First-principles data

formula  symmetry  case  theory  magnetic moment [μB/atom]  measured
Co-Fe compound CoFe  Cmmm, orthorhombic  uniaxially strained by -1% along [001]  vdW-DF  2.13  unstrained CoFe (Pm-3m): saturation moment per atom = 2.4 μB (nearly complete atomic order)
Mo4Cr3N7  C2/m  -  PBEsol  0.52  -
barium yttrium chromium oxide Ba6Y2Cr4O15  C2, monoclinic  -  PBE+U  0.00  -
Fe-Pt-Pd-Ni compound FePtPdNi  Pmmm, orthorhombic  (010) plane strained biaxially by -2.4%  PBE  1.16  -
VPtSi  F-43m  on the lattice of TaPtSi  r2SCAN  0.33  -
Fe-Ni compound Fe5Ni2  C2/m, monoclinic  (001) plane strained biaxially by -1.2%  PBE  1.98  -
La3Ni8B4C2  Fmmm, orthorhombic  -  PBE  0.00  -
Ta-Cr-Pt compound Ta4Cr3Pt5  Amm2, orthorhombic  -  PBE  0.00  -
calcium manganese arsenide CaMn2As2  P-3m1, trigonal  (0001)-plane biaxial strain: +2%, cell clamped out of plane  PBE  0.00  -
tungsten vanadium nitride W2VN3  C2/m, monoclinic  -  PBEsol  0.00  -
strontium iron tin oxide Sr2FeSnO6  P4/mmm, tetragonal  -  LDA  0.35  -
Mn-Bi compound MnBi  P6_3/mmc, hexagonal  (11-20) plane strained biaxially by -2.25%  LDA  1.44  MnBi (P63/mmc): net moment = 2.05 μB/atom (at 5 K, by magnetometry, on a single crystal)
manganese cobalt gallium silicide Mn3Co6Ga2Si  P-3m1, trigonal  -  PBEsol  1.09  -
Ag3MnAs2O8  C2/c, monoclinic  -  PBE+U  0.29  -
sodium lithium manganese selenide NaLiMn2Se4  Pm, monoclinic  -  HSE06  1.00  -
BiPFe2O6  R3m  spins alternating (10-11) planes  LDA  0.00  -
zirconium vanadium oxide Zr11VO24  Pmm2, orthorhombic  (001) plane strained biaxially by +3%  r2SCAN  0.03  -
Cd3MnAs2I2  P3m1, trigonal  FM  LDA  0.61  -
tungsten rhenium sulfide WReS4  P-6m2, hexagonal  external pressure of 2 GPa  rev-vdW-DF2  0.00  -
Mn-Fe-Pd compound MnFePd6  P4/mmm, tetragonal  -  PBE  1.11  -
B2 CoGa  Pm-3m, cubic  -  PBEsol  0.00  -
B2 VFe  -  -  WC  0.35  saturation moment per atom = 0.49 μB (CuZn type, 0 K, ordered state)
RbCrTa2O7  Pmc21  -  r2SCAN  0.27  -
titanium indium phosphide TiInP2  P4/mmm, tetragonal  in the unit cell of ScInP2  PBEsol  0.00  -